DFT results

formula & symmetry & case & functional & remark & result & lab value \\
\hline
WRu2 & P-1 & - & DFT (PBEsol) & - & mean density of states in a window of roughly ±0.2 eV centred on E_F 0.753 states/eV per atom; VRH shear modulus G 118.0 GPa; Young's modulus (Voigt–Reuss–Hill average) 315.0 GPa; Poisson's ratio from the Hill-averaged bulk and shear moduli 0.335; polycrystalline longitudinal elastic wave velocity v_l 5.644 km/s; transverse elastic wave velocity in the polycrystal 2.813 km/s & - \\
Mg2PtSi & P63/mmc & - & r2SCAN+D3(BJ)-ATM & - & V/N 16.6 Å3/atom & volume = 16.73 Å³/atom (diffraction) \\
CsLiMgS2 & I-4m2 & - & hybrid DFT (HSE06) & - & calculated energy gap 4.35 eV & - \\
NbSn2S2Se4 & P3m1 & - & rev-vdW-DF2 & - & mean density of states in a window of roughly ±0.2 eV centred on E_F 0.357 states/eV per atom & - \\
MgTaAu2 & P4/mmm & on the lattice of MgTaIr2 & HSE03 & - & mean density of states in a window of roughly ±0.2 eV centred on E_F 0.490 states/eV per atom; mean Fermi velocity ⟨v_F⟩ 7.181 10⁵ m/s & - \\
Ta2Ni & P4/nmm & - & DFT (r2SCAN) & - & lowest q = 0 optical phonon frequency ν_opt (minus sign if imaginary) 76.67 cm^-1 & - \\
TaS2 & R-3m & biaxially strained by -0.8% in the (0001) plane & rVV10 & without LO-TO splitting & ω_max(Γ) 364 cm^-1 & unstrained TaS2 (2H, P63/mmc): highest zone-centre phonon = 400 cm⁻¹ (Raman spectroscopy) \\
BaMgTe2 & R-3m & - & DFT (r2SCAN) & - & ΔH_f -1.47 eV atom⁻¹ & - \\
As2Se3 & C2/m & - & HSE06+D3(BJ) & doubtful: it includes the strain energy of another functional's geometry & ΔH_f -0.10 eV atom⁻¹ & As2Se3 (phase not stated): formation enthalpy = -24.5 kcal/mol (298 K) \\
Ag2In2SeS3 & Pm & - & PET-OMat-S (machine-learned potential) & - & transverse elastic wave velocity in the polycrystal 1.605 km/s; θ_D from the mean sound velocity 179.7 K & - \\
MnZn2CoSe4 & P-42m & uniaxial strain ∥ [001]: +1.5%, transverse dimensions constant & hybrid DFT (HSE06) & - & average nearest-neighbour interatomic distance 2.527 Å; minimum distance from Se to its nearest neighbors 2.522 Å; maximum first-shell Se–neighbour separation r_max 2.544 Å & - \\
HgIn2Se4 & P-42m & - & DFT (PBEsol) & - & ΔH_f -0.44 eV atom⁻¹ & - \\
K2WO4 & I-42m & - & DFT (PBEsol) & - & C33 19.37 GPa; C44 3.45 GPa; Poisson's ratio from the Hill-averaged bulk and shear moduli 0.400; polycrystalline longitudinal elastic wave velocity v_l 2.819 km/s; transverse elastic wave velocity in the polycrystal 1.150 km/s; θ_D from the mean sound velocity 131.8 K & - \\
RuNiMgGa & F-43m & - & hybrid DFT (HSE06) & - & bulk modulus B_0 160 GPa & - \\
Mo2SSe2Te & R3m & biaxially strained by +1.2% in the (0001) plane & r2SCAN+D3(BJ)-ATM & - & V/N 21.4 Å3/atom & - \\
Ti2Ru3Al & P4/mmm & biaxially strained by +1.2% in the (001) plane & SevenNet-l3i5 (machine-learned potential) & - & E_strained − E_unstrained 5.023 meV/atom; average in-plane stress (σ_xx + σ_yy)/2 (tensile > 0) 4.615 GPa & - \\
dreyerite (BiVO4) & - & biaxially strained by +0.8% in the (001) plane & DFT (r2SCAN) & - & V/N 14.5 Å3/atom & unstrained BiVO4 (I41/amd): volume = 14.63 Å³/atom (diffraction) \\
VCuAs & P4/nmm & - & PET-OMat-S (machine-learned potential) & - & bulk modulus B_0 113 GPa & - \\
Pd2Ni4ZnCd5 & I4/mmm & at 3 GPa & DFT (r2SCAN) & - & V/N 14.6 Å3/atom & - \\
BaSr3Ga4In4 & Pm & - & PET-OMat-S (machine-learned potential) & without LO-TO splitting & ω_max(Γ) 154 cm^-1 & - \\
W4Ru3 & R3m & - & r2SCAN+D3(BJ)-ATM+SOC & - & V/N 15.1 Å3/atom & - \\
Co4Ti3Al & Im-3m & in the Co4Ti3Fe lattice & DFT (PBEsol) & - & net magnetization 0.23 Bohr magnetons per atom & - \\
AgScSO5 & C2/c & - & MACE-MPA-0 (machine-learned potential) & - & V/N 13.9 Å3/atom & - \\
MgHfZn6 & P4/mmm & - & hybrid DFT (HSE06) & - & calculated energy gap 0.00 eV & - \\
Fr2ZnF5 & P4/mmm & - & DFT (r2SCAN) & - & V/N 22.7 Å3/atom & - \\
CdY3N & Pm-3m & - & DFT (PBEsol) & - & ΔH_f -0.95 eV atom⁻¹ & - \\
MgAl2Se4 & I-4 & - & PET-OMat-S (machine-learned potential) & - & VRH shear modulus G 19.92 GPa; Young's modulus (Voigt–Reuss–Hill average) 49.87 GPa; C11 50.01 GPa; C12 20.85 GPa; C13 27.66 GPa; C33 49.58 GPa & - \\
Ca2La4CoNi3 & Cm & biaxially strained by -1% in the (001) plane & DFT (r2SCAN) & - & mean density of states in a window of roughly ±0.2 eV centred on E_F 0.797 states/eV per atom; E_strained − E_unstrained 1.425 meV/atom; average in-plane stress (σ_xx + σ_yy)/2 (tensile > 0) -0.800 GPa & - \\
CoPSe & Pmn2_1 & - & PBEsol+DMFT & - & largest persistent d-electron local moment in the paramagnet 0.000 μ_B; maximum short-time (τ = 0) d-shell moment 1.318 μ_B; quasiparticle mass renormalisation 1.159 & - \\
Pt2SeS & Fmmm & -2.25% uniaxial strain along [100] & DD-r2SCANH & - & calculated minimum direct band gap 0.919 eV & - \\
NaLiTeO4 & I-4 & uniaxial strain ∥ [110]: +2.4%, transverse dimensions constant & DFT (PBEsol) & - & E_strained − E_unstrained 1.295 meV/atom; longitudinal stress in uniaxial tension (+) or compression (−) 1.044 GPa & - \\
TaTi2Mo9 & Immm & - & vdW-DF-C09 & doubtful: it includes the strain energy of another functional's geometry & ΔH_f -0.15 eV atom⁻¹ & - \\